Calculated properties

[r2SCAN meta-GGA] CsLuTe2 (11-20) surface in P6_3/mmc, slab thickness = 6.6 Å: EA = 2.53 eV
[DFT (PBEsol)] BaB6 in Pm-3m: cell length a = 4.241 angstrom, D_calc = 4.402 g/cm3, average nearest-neighbor distance = 1.933 angstrom, minimum nearest-neighbour distance = 1.735 angstrom; vs measured: a = 4.289 Å (cubic), density 4.26 g/cm³ (CaB6 type)
[DFT (PBEsol)] As4Si2Sn in P-42m, As_Sn⁰ center, periodic cell with 28 atoms: average DOS within approximately ±0.4 eV of the Fermi level = 0.119 states/eV per atom
[DFT (PBEsol)] CaIn5Pd in P4/mmm: average DOS within approximately ±0.4 eV of the Fermi level = 0.352 states/eV per atom
[r2SCAN meta-GGA] Au8Mg2Pd in C2/m: cell length a = 14.78 angstrom, b = 4.062 angstrom, c = 6.509 angstrom, D_calc = 15.28 g/cm3, average nearest-neighbor distance = 2.833 angstrom, β (conventional cell) = 105.8 degrees
[DFT (PBEsol)] AlGa2In3P6 in Cm: isotropic shear modulus μ (Hill approximation) = 39.55 GPa, Young's modulus E in the Hill approximation = 100.9 GPa, Γ-point frequency of the computational cell's topmost phonon branch = 407.3 cm-1, mixing enthalpy with respect to Cm InGaP2 and Cm InAlP2 = 0.224 meV/atom, Poisson's ratio ν_H in the Hill approximation = 0.276, hardness (Vickers, empirical estimate) = 5.972 GPa
[r2SCAN+SOC] Sc4Ru2NiGa in R-3m, Pb substituting for Ga, 1 in 4: average DOS within approximately ±0.4 eV of the Fermi level = 0.509 states/eV per atom
[r2SCAN+rVV10] Ag3Pt in Pm-3m, Co_Pt center, 1 out of 8: average DOS within approximately ±0.4 eV of the Fermi level = 0.283 states/eV per atom, spin polarization near the Fermi level = -6.46 %, net μ_spin per cell = 1.94 μ_B, largest local magnetic moment (spin contribution) = 2.043 μ_B
[HSE06 hybrid DFT] wurtzite-derived GeMgN2: calculated largest energy gap near the Fermi level = 4.176 eV, calculated energy of the lowest unoccupied state relative to the highest occupied state = 4.176 eV; vs measured: GeMgN2 (Pna21): band gap 4.28 eV (film, optical transmittance)
[DFT (PBEsol)] La2PtCuGe4 in Amm2, (010) surface, 8.7 Å film: work function φ = 3.82 eV
[HSE06 hybrid DFT] AlZn3 in P4/mmm, V_Al⁰ center, periodic cell with 32 atoms: average DOS within approximately ±0.4 eV of the Fermi level = 0.242 states/eV per atom
[DFT (PBEsol)] Ni3Te2Se4 in C2/m, (010) surface, 3.7 Å film: work function φ = 4.76 eV
[CAM-B3LYP] ordered Mo0.5W0.5O3 in P1 (remark: doubtful: it includes the strain energy of another functional's geometry): mixing enthalpy with respect to Cc MoO3 and Cc WO3 = 9.043 meV/atom
[r2SCAN meta-GGA] Al3AuY4 (110) surface in P4/mmm, slab thickness = 10.1 Å: surface energy σ = 1.11 J/m2
[vdW-DF3-opt1] CaY2Ru, (110) film, about 10 Å thick (on the ordered crystal's own axes), with Sr for the outermost Ca: work function φ = 3.09 eV
[SOGGA11] BMgPtRh2 in P4/mmm: average DOS within approximately ±0.4 eV of the Fermi level = 0.638 states/eV per atom
[HSE06 hybrid DFT] S3Sr4 (10-11) surface in R-3m, slab thickness = 7.3 Å (remark: doubtful): average DOS within approximately ±0.2 eV of the Fermi level = 0.404 states/eV per atom
[r2SCAN meta-GGA] Cu2Ga2ScY in P-3m1: average DOS within approximately ±0.4 eV of the Fermi level = 0.465 states/eV per atom
[DFT-LDA] ordered Hf1.75Ti1.25N4 in Pm (remark: doubtful: it includes the strain energy of another functional's geometry): formation energy per atom = -1.88 eV/atom
[r2SCAN+SOC] AlAu2Ca in Pnma: calculated band gap = 0.00 eV
[HSE06 hybrid DFT] AlCo3Si5 in C2/c (remark: doubtful: it includes the strain energy of another functional's geometry): formation energy per atom = -0.30 eV/atom
[MACE-MPA-0 (machine-learned potential)] ordered Mg0.5Zn0.5S0.875Se0.125 in Pm, V_Zn⁰ center (site 4 of 4), relative to the pure elements, supercell of 32 atoms: ΔE_f = 3.64 eV
[N12-SX] As2BaMgSr (100) surface in Cmc2_1, slab thickness = 9.0 Å: calculated direct gap E_g,dir = 1.165 eV
[HSE06 hybrid DFT] Co6Si4Zr in P-6m2, V_Si⁰ center (6-fold site), periodic cell with 33 atoms: average DOS within approximately ±0.4 eV of the Fermi level = 0.302 states/eV per atom, spin polarization near the Fermi level = 9.52 %, net μ_spin per cell = 16.93 μ_B, largest local magnetic moment (spin contribution) = 1.893 μ_B